{"formula": "ScZrSnN", "sg": "P-3m1, trigonal", "case": "keeping the ScTiSnN lattice", "xc": "r²SCAN", "phonon resistivity ρph perpendicular to c at T = 300 K [μΩ cm]": 12.68, "c-axis ρe-ph at 300 K [μΩ cm]": 39.69, "λ": 0.281, "electron mean free path at 300 K [nm]": 10.33}
{"formula": "IrSiSe", "sg": "P21/c, monoclinic", "xc": "GGA-PBEsol", "mean atomic volume [Å³ per atom]": 17.0}
{"formula": "Ti2Co3NiAl6", "sg": "I4mm, tetragonal", "xc": "MACE-MPA-0 (machine-learned potential)", "mean atomic volume [Å³ per atom]": 13.2}
{"formula": "Gd2BiO2", "sg": "I4/mmm, tetragonal", "xc": "LDA (VWN)", "electronic DOS in a window of about ±0.2 eV centered on the Fermi energy [states/eV per atom]": 0.146, "spin polarization near EF [%]": -13.22, "max. atomic spin moment ms [μB]": 6.864}
{"formula": "Cs2Rb3AgO2Te", "sg": "Pmm2, orthorhombic", "xc": "r²SCAN", "static relative permittivity": 8.2}
{"formula": "Fe2Ni3Pt", "sg": "P4/mmm, tetragonal", "xc": "GGA-PBEsol", "bulk modulus [GPa]": 226}
{"formula": "MgScCuZn", "sg": "F-43m, cubic", "xc": "PET-MAD-S 1.6 (machine-learned potential)", "bulk modulus [GPa]": 75}
{"formula": "Ca2MgBiAs", "sg": "Cmc21, orthorhombic", "xc": "r²SCAN", "mean atomic volume [Å³ per atom]": 27.8}
{"formula": "Cs2YbCl4", "sg": "I4/mmm", "case": "+1.5% biaxial strain in the (001) plane", "xc": "SevenNet-0+D3(BJ) (machine-learned potential)", "E(ε) − E(0) [meV/atom]": 2.257, "average in-plane stress (tensile positive) [GPa]": 0.670}
{"formula": "NaLi2MoF6", "sg": "R-3", "xc": "TASK", "magnetic moment [μB/atom]": 0.30}
{"formula": "Pt3Cu2Ga", "sg": "P2/m, monoclinic", "xc": "BEEF-vdW", "computed band gap [eV]": 0.00}
{"formula": "PdAu2In4", "sg": "R-3m, rhombohedral", "xc": "PET-OMat-S (machine-learned potential)", "remark": "without LO-TO splitting", "highest-frequency Γ mode without LO–TO splitting [cm-1]": 171}
{"formula": "LaAu2Zn2", "sg": "I4/mmm", "case": "+1.5% uniaxial strain along [001], other dimensions held", "xc": "HSE", "computed band gap [eV]": 0.00}
{"formula": "CaTaVO6", "sg": "Cm, monoclinic", "xc": "PBEsol+U", "remark": "doubtful", "conduction-band effective mass [m0]": 2.52}
{"formula": "HfSSe", "sg": "P3m1, trigonal", "case": "+2% equibiaxial strain in (0001)", "xc": "optB88-vdW", "computed direct gap Eg,dir [eV]": 1.103}
{"formula": "CrCo2", "sg": "P63/mmc, hexagonal", "xc": "SevenNet-l3i5 (machine-learned potential)", "remark": "without LO-TO splitting", "highest-frequency Γ mode without LO–TO splitting [cm-1]": 264}
{"formula": "Ga4N3As", "sg": "P3m1, trigonal", "case": "uniaxial [1-100] strain of +1.5%", "xc": "r²SCAN", "electronic DOS in a window of about ±0.2 eV centered on the Fermi energy [states/eV per atom]": 0.078, "E(ε) − E(0) [meV/atom]": 1.581, "uniaxial stress (tension positive) [GPa]": 2.716}
{"formula": "Nb5In", "sg": "P4/mmm, tetragonal", "case": "+2.4% equibiaxial strain in (001)", "xc": "HSE", "mean atomic volume [Å³ per atom]": 18.9}
{"formula": "RbLiWO4", "sg": "I-4, tetragonal", "xc": "GGA-PBEsol", "mean atomic volume [Å³ per atom]": 18.6}
{"formula": "Li2PtO3", "sg": "C2/m, monoclinic", "xc": "TASK", "remark": "doubtful", "harmonic average of the effective mass of holes over crystal directions [m0]": 2.162}
{"formula": "BaLaCuSe4", "sg": "I4mm", "xc": "HSE", "electronic DOS in a window of about ±0.2 eV centered on the Fermi energy [states/eV per atom]": 0.182}
{"formula": "Hf3TiC2N2", "sg": "P4mm, tetragonal", "xc": "MACE-MPA-0 (machine-learned potential)", "formation enthalpy [eV per atom]": -1.42}
{"formula": "Mg2Zn4Se5Te", "sg": "P3m1, trigonal", "xc": "GGA-PBEsol", "harmonic average of the effective mass of holes over crystal directions [m0]": 0.294, "shear modulus (VRH average) [GPa]": 20.35, "isotropic Young's modulus in the Voigt–Reuss–Hill (VRH) scheme [GPa]": 54.34, "elastic tensor component C11 [GPa]": 85.07, "elastic tensor component C12 [GPa]": 42.30}
{"formula": "TlF", "sg": "P4/nmm, tetragonal", "case": "under 1 GPa", "xc": "rVV10", "computed band gap [eV]": 2.65}
{"formula": "LaZnAl2Ge", "sg": "Fmm2, orthorhombic", "xc": "PET-OMAD-S (machine-learned potential)", "mean atomic volume [Å³ per atom]": 19.4}
{"formula": "ordered WSi0.5Ge1.5", "sg": "C2, monoclinic", "xc": "vdW-DF3-opt2", "electronic DOS in a window of about ±0.2 eV centered on the Fermi energy [states/eV per atom]": 0.429}
{"formula": "K2CdCl4", "sg": "C2/m", "xc": "LDA", "remark": "doubtful: it relaxed to a cell whose proportions differ from the given one's by over 8%", "formation enthalpy [eV per atom]": -1.80}
{"formula": "Y2AgSi", "sg": "Amm2, orthorhombic", "xc": "MS-PBEl", "mean atomic volume [Å³ per atom]": 24.0}
{"formula": "Li2CdGeSe2Te2", "sg": "Fmm2", "xc": "LDA", "remark": "doubtful", "harmonic average of the effective mass of holes over crystal directions [m0]": 0.717}
{"formula": "Cs2KRhF6", "sg": "Fm-3m, cubic", "xc": "HSE", "computed direct gap Eg,dir [eV]": 4.431}
{"formula": "CaWO4", "sg": "I41/a", "case": "+2.25% shear strain between [110] and [001]", "xc": "HISS", "computed direct gap Eg,dir [eV]": 6.705, "E(ε) − E(0) [meV/atom]": 0.681, "shear stress [GPa]": 0.742}
{"formula": "rhombohedral KNbO3", "xc": "MS0", "mean atomic volume [Å³ per atom]": 13.2, "measured": "KNbO3 (P4mm): volume = 12.98 Å³/atom (diffraction)"}